Mn2AlB2 MAB phase (Cmmm, No. 65), (100) in-plane biaxial strain of -1.2% by HSE06 => average volume per atom 9 Å3/atom; vs expt.: unstrained Mn2AlB2 (Cmmm): volume 9.35 Å³/atom (diffraction)
In3AlN2As2 (Cm, No. 8) by PBEsol => average volume per atom 19 Å3/atom
C10H6S2 (P-1), at 1.5 GPa by PET-OMat-S+D3(BJ) (machine-learned potential) => average volume per atom 10 Å3/atom; vs expt.: C10H6S2 (P-1) at ambient pressure: volume 11.80 Å³/atom (298 K, diffraction)
ThTeF2 (Pmmn, No. 59) by SCAN => average volume per atom 19 Å3/atom